Computed values

At the DFT-HSE06 level, BeP4Si2Zn (I-42m) shows a κL along a at 300 K (HSE06, BTE) of 51.21 W/(m K), a b-axis lattice thermal conductivity at 300 K (HSE06, phonon BTE) of 51.21 W/(m K), a lattice part of the thermal conductivity parallel to c at 300 K (Boltzmann transport theory, HSE06 hybrid DFT) of 44.10 W/(m K), a mean free path above which phonons carry half of the heat at 300 K (Boltzmann transport, HSE06) of 605.5 nm, a mean lattice contribution to the thermal conductivity at 300 K with all elements monoisotopic (Boltzmann equation, HSE06) of 51.60 W/(m K) and a proportion of heat-carrying phonon scattering due to 4-phonon interactions at 300 K (Peierls-Boltzmann equation, HSE06 hybrid functional) of 5.5 %.
At the DFT-HSE06 level, AgAlCdTe3 (Cm) shows a κL along a at 300 K (HSE06, BTE) of 2.18 W/(m K), a b-axis lattice thermal conductivity at 300 K (HSE06, phonon BTE) of 2.61 W/(m K), a lattice part of the thermal conductivity parallel to c at 300 K (Boltzmann transport theory, HSE06 hybrid DFT) of 2.21 W/(m K), a mean free path above which phonons carry half of the heat at 300 K (Boltzmann transport, HSE06) of 116.4 nm, a mean lattice contribution to the thermal conductivity at 300 K with all elements monoisotopic (Boltzmann equation, HSE06) of 2.33 W/(m K) and a proportion of heat-carrying phonon scattering due to 4-phonon interactions at 300 K (Peierls-Boltzmann equation, HSE06 hybrid functional) of 23.1 %.
At the DFT-HSE06 level, beta-N4Si3 shows a κL along a at 300 K (HSE06, BTE) of 137.84 W/(m K), a b-axis lattice thermal conductivity at 300 K (HSE06, phonon BTE) of 137.84 W/(m K), a lattice part of the thermal conductivity parallel to c at 300 K (Boltzmann transport theory, HSE06 hybrid DFT) of 325.13 W/(m K), a mean free path above which phonons carry half of the heat at 300 K (Boltzmann transport, HSE06) of 239.4 nm, a mean lattice contribution to the thermal conductivity at 300 K with all elements monoisotopic (Boltzmann equation, HSE06) of 210.81 W/(m K) and a proportion of heat-carrying phonon scattering due to 4-phonon interactions at 300 K (Peierls-Boltzmann equation, HSE06 hybrid functional) of 1.9 %. Measurements on N4Si3 (P63/m) find a thermal conductivity of 69 W/(m K) (in the basal plane, 300 K) and a thermal conductivity of 180 W/(m K) (β, along c, individual grain in sintered ceramic, thermoreflectance microscopy).
At the DFT-HSE06 level, Na2BaGeO4 (I-42m) shows a κL along a at 300 K (HSE06, BTE) of 2.27 W/(m K), a b-axis lattice thermal conductivity at 300 K (HSE06, phonon BTE) of 2.27 W/(m K), a lattice part of the thermal conductivity parallel to c at 300 K (Boltzmann transport theory, HSE06 hybrid DFT) of 1.58 W/(m K), a mean free path above which phonons carry half of the heat at 300 K (Boltzmann transport, HSE06) of 5.3 nm, a mean lattice contribution to the thermal conductivity at 300 K with all elements monoisotopic (Boltzmann equation, HSE06) of 2.04 W/(m K) and a proportion of heat-carrying phonon scattering due to 4-phonon interactions at 300 K (Peierls-Boltzmann equation, HSE06 hybrid functional) of 15.9 %.
At the DFT-HSE06 level, MgV4O10 (P-1) (remark: without scattering by spins) shows a κL along a at 300 K (HSE06, BTE) of 5.95 W/(m K), a b-axis lattice thermal conductivity at 300 K (HSE06, phonon BTE) of 7.45 W/(m K), a lattice part of the thermal conductivity parallel to c at 300 K (Boltzmann transport theory, HSE06 hybrid DFT) of 7.51 W/(m K), a mean lattice contribution to the thermal conductivity at 300 K with all elements monoisotopic (Boltzmann equation, HSE06) of 7.00 W/(m K) and a largest principal value of the lattice thermal conductivity tensor at 300 K (HSE06, phonon BTE) of 8.19 W/(m K).
At the DFT-HSE06 level, Hf3Ni3Sb4 (I-43d) shows a κL along a at 300 K (HSE06, BTE) of 3.13 W/(m K), a b-axis lattice thermal conductivity at 300 K (HSE06, phonon BTE) of 3.13 W/(m K), a lattice part of the thermal conductivity parallel to c at 300 K (Boltzmann transport theory, HSE06 hybrid DFT) of 3.13 W/(m K), a mean free path above which phonons carry half of the heat at 300 K (Boltzmann transport, HSE06) of 43.0 nm, a mean lattice contribution to the thermal conductivity at 300 K with all elements monoisotopic (Boltzmann equation, HSE06) of 3.32 W/(m K) and a proportion of heat-carrying phonon scattering due to 4-phonon interactions at 300 K (Peierls-Boltzmann equation, HSE06 hybrid functional) of 3.3 %. Experimentally, Hf3Ni3Sb4 (I-43d) has a thermal conductivity of 2.7 W/(m K) (polycrystal, 295 K, measured total thermal conductivity).
According to DFT-HSE06, defect chalcopyrite Ga2Se4Zn has a κL along a at 300 K (HSE06, BTE) of 7.65 W/(m K), a b-axis lattice thermal conductivity at 300 K (HSE06, phonon BTE) of 7.65 W/(m K), a lattice part of the thermal conductivity parallel to c at 300 K (Boltzmann transport theory, HSE06 hybrid DFT) of 10.99 W/(m K), a mean free path above which phonons carry half of the heat at 300 K (Boltzmann transport, HSE06) of 118.4 nm, a mean lattice contribution to the thermal conductivity at 300 K with all elements monoisotopic (Boltzmann equation, HSE06) of 9.04 W/(m K) and a proportion of heat-carrying phonon scattering due to 4-phonon interactions at 300 K (Peierls-Boltzmann equation, HSE06 hybrid functional) of 7.8 %.
According to DFT-HSE06, ordered Mg0.8Cd0.2S (R3m) has a κL along a at 300 K (HSE06, BTE) of 19.14 W/(m K), a b-axis lattice thermal conductivity at 300 K (HSE06, phonon BTE) of 19.14 W/(m K), a lattice part of the thermal conductivity parallel to c at 300 K (Boltzmann transport theory, HSE06 hybrid DFT) of 5.41 W/(m K), a mean free path above which phonons carry half of the heat at 300 K (Boltzmann transport, HSE06) of 43.2 nm, a mean lattice contribution to the thermal conductivity at 300 K with all elements monoisotopic (Boltzmann equation, HSE06) of 15.25 W/(m K) and a Γ_4ph/Γ_total of heat-carrying phonons (HSE06, 300 K) of 11.8 %.
According to HSE06+D3, AsInTe3 (P2_1/m) (remark: without scattering by electrons, k-mesh untested) has a κL along a at 300 K (HSE06, BTE) of 1.61 W/(m K), a b-axis lattice thermal conductivity at 300 K (HSE06, phonon BTE) of 2.08 W/(m K), a lattice part of the thermal conductivity parallel to c at 300 K (Boltzmann transport theory, HSE06 hybrid DFT) of 0.79 W/(m K), a largest principal value of the lattice thermal conductivity tensor at 300 K (HSE06, phonon BTE) of 2.08 W/(m K) and a mean lattice contribution to the thermal conductivity at 300 K with all elements monoisotopic (Boltzmann equation, HSE06) of 1.50 W/(m K).
At the DFT-HSE06 level, BeCaO2 (P3_121) shows a κL along a at 300 K (HSE06, BTE) of 8.55 W/(m K), a b-axis lattice thermal conductivity at 300 K (HSE06, phonon BTE) of 8.55 W/(m K), a lattice part of the thermal conductivity parallel to c at 300 K (Boltzmann transport theory, HSE06 hybrid DFT) of 10.16 W/(m K), a mean free path above which phonons carry half of the heat at 300 K (Boltzmann transport, HSE06) of 45.6 nm, a mean lattice contribution to the thermal conductivity at 300 K with all elements monoisotopic (Boltzmann equation, HSE06) of 9.16 W/(m K) and a proportion of heat-carrying phonon scattering due to 4-phonon interactions at 300 K (Peierls-Boltzmann equation, HSE06 hybrid functional) of 4.0 %.
According to DFT-HSE06, Ga4GeSb2Te (I-42m) has a κL along a at 300 K (HSE06, BTE) of 13.48 W/(m K), a b-axis lattice thermal conductivity at 300 K (HSE06, phonon BTE) of 13.48 W/(m K), a lattice part of the thermal conductivity parallel to c at 300 K (Boltzmann transport theory, HSE06 hybrid DFT) of 12.01 W/(m K), a mean free path above which phonons carry half of the heat at 300 K (Boltzmann transport, HSE06) of 127.1 nm, a mean lattice contribution to the thermal conductivity at 300 K with all elements monoisotopic (Boltzmann equation, HSE06) of 13.28 W/(m K) and a proportion of heat-carrying phonon scattering due to 4-phonon interactions at 300 K (Peierls-Boltzmann equation, HSE06 hybrid functional) of 10.4 %.
According to DFT-HSE06, La4PtTe3 (Cmmm) (remark: without scattering by electrons; metallic, and in good metals electrons carry most of the heat; the lattice part leaves out scattering by electrons, so may be too high) has a κL along a at 300 K (HSE06, BTE) of 3.46 W/(m K), a b-axis lattice thermal conductivity at 300 K (HSE06, phonon BTE) of 2.99 W/(m K), a lattice part of the thermal conductivity parallel to c at 300 K (Boltzmann transport theory, HSE06 hybrid DFT) of 4.37 W/(m K), a mean lattice contribution to the thermal conductivity at 300 K with all elements monoisotopic (Boltzmann equation, HSE06) of 3.65 W/(m K) and a largest principal value of the lattice thermal conductivity tensor at 300 K (HSE06, phonon BTE) of 4.37 W/(m K).
According to DFT-HSE06, AgGaHg2Te4 (I-42m) has a κL along a at 300 K (HSE06, BTE) of 1.24 W/(m K), a b-axis lattice thermal conductivity at 300 K (HSE06, phonon BTE) of 1.24 W/(m K), a lattice part of the thermal conductivity parallel to c at 300 K (Boltzmann transport theory, HSE06 hybrid DFT) of 1.05 W/(m K), a mean free path above which phonons carry half of the heat at 300 K (Boltzmann transport, HSE06) of 104.0 nm, a mean lattice contribution to the thermal conductivity at 300 K with all elements monoisotopic (Boltzmann equation, HSE06) of 1.18 W/(m K) and a proportion of heat-carrying phonon scattering due to 4-phonon interactions at 300 K (Peierls-Boltzmann equation, HSE06 hybrid functional) of 29.2 %.
At the DFT-HSE06 level, ordered In0.75Ga0.25P (P-43m) shows a κL along a at 300 K (HSE06, BTE) of 54.57 W/(m K), a b-axis lattice thermal conductivity at 300 K (HSE06, phonon BTE) of 54.57 W/(m K), a lattice part of the thermal conductivity parallel to c at 300 K (Boltzmann transport theory, HSE06 hybrid DFT) of 54.57 W/(m K), a mean free path above which phonons carry half of the heat at 300 K (Boltzmann transport, HSE06) of 618.8 nm, a mean lattice contribution to the thermal conductivity at 300 K with all elements monoisotopic (Boltzmann equation, HSE06) of 55.47 W/(m K) and a proportion of heat-carrying phonon scattering due to 4-phonon interactions at 300 K (Peierls-Boltzmann equation, HSE06 hybrid functional) of 25.0 %.
At the DFT-HSE06 level, CuGeInSe4 (I-4) shows a κL along a at 300 K (HSE06, BTE) of 4.13 W/(m K), a b-axis lattice thermal conductivity at 300 K (HSE06, phonon BTE) of 4.13 W/(m K), a lattice part of the thermal conductivity parallel to c at 300 K (Boltzmann transport theory, HSE06 hybrid DFT) of 6.61 W/(m K), a mean free path above which phonons carry half of the heat at 300 K (Boltzmann transport, HSE06) of 96.3 nm, a mean lattice contribution to the thermal conductivity at 300 K with all elements monoisotopic (Boltzmann equation, HSE06) of 5.02 W/(m K) and a proportion of heat-carrying phonon scattering due to 4-phonon interactions at 300 K (Peierls-Boltzmann equation, HSE06 hybrid functional) of 15.6 %.
According to DFT-HSE06, Ca3GaN3 (P6_3/m) has a κL along a at 300 K (HSE06, BTE) of 6.76 W/(m K), a b-axis lattice thermal conductivity at 300 K (HSE06, phonon BTE) of 6.76 W/(m K), a lattice part of the thermal conductivity parallel to c at 300 K (Boltzmann transport theory, HSE06 hybrid DFT) of 8.42 W/(m K), a mean free path above which phonons carry half of the heat at 300 K (Boltzmann transport, HSE06) of 47.4 nm, a mean lattice contribution to the thermal conductivity at 300 K with all elements monoisotopic (Boltzmann equation, HSE06) of 7.40 W/(m K) and a proportion of heat-carrying phonon scattering due to 4-phonon interactions at 300 K (Peierls-Boltzmann equation, HSE06 hybrid functional) of 3.5 %.